Calculations on FeNi (space group R-3m) with GGA-PBE yield an enthalpy of formation of 0.0 eV atom⁻¹. In experiments on CuGaS2 (chalcopyrite, I-42d), the highest zone-centre phonon is 372 cm⁻¹ (Raman spectroscopy). With r2SCAN+rVV10, we obtain for copper gallium sulfide (space group P4/mmm) (remark: without LO-TO splitting) a highest phonon wavenumber at q = 0 (without LO–TO splitting) of 324 cm^-1. Experimentally, ZrO2 (P21/c) has a volume of 11.73 Å³/atom (298 K, diffraction). Calculations on baddeleyite (zirconia) with r²SCAN yield a volume of 12 Å3/atom. Calculations on Nb2AgCu3 (space group P3m1) with r²SCAN yield a calculated band-gap energy of 0.0 eV. With GGA-PBEsol, we obtain for zinc tungstate (space group P2/c) ((001)-plane biaxial strain: +1%, cell clamped out of plane) a m_h* (harmonic average over directions) of 2.109 m₀. With GFN1-xTB (tight binding), we obtain for NbRu3O8 (space group Cmmm) a Hill-averaged shear modulus G_H of 62.69 GPa and a VRH-averaged elastic modulus E of 165.0 GPa. Experiment gives AgInO2 (R-3m) a volume of 14.63 Å³/atom (diffraction). Calculations on delafossite silver indium oxide (space group R-3m) with optB88-vdW yield a volume of 15 Å3/atom. Calculations on Cd4S2SeTe (space group P3m1) (+3.6% shear strain between [0001] and [1-100]) with GGA-PBEsol yield an average nearest-neighbor distance of 2.576 Å, a minimum distance from Se to its nearest neighbors of 2.627 Å and a longest Se bond length in the first coordination shell of 2.646 Å. Calculations on Sc3Al2InN6 (space group C2/m) ((001) in-plane biaxial strain of +1.5%) with r²SCAN yield a calculated band-gap energy of 1.2 eV. Experiment gives BaTiO3 (Pm-3m) a band gap of 3.41 eV (thermal gap from high-temperature equilibrium conductivity (above 600 C), conductivity minimum vs PO2). Calculations on cubic barium titanate (space group Pm-3m) with GW (G0W0@PBEsol) yield a calculated band-gap energy of 3.2 eV. Calculations on BaLaFe2O6 (space group Fm-3m) (spin-restricted) with RPBE yield a calculated band-gap energy of 0.0 eV. Calculations on Gd2NiB10 (space group Pbam) with PBE+U yield a calculated lowest unoccupied minus highest occupied band energy on the Brillouin-zone sampling grid (can exceed the band gap, 0 if smaller than 0.1 eV) of 0.00 eV.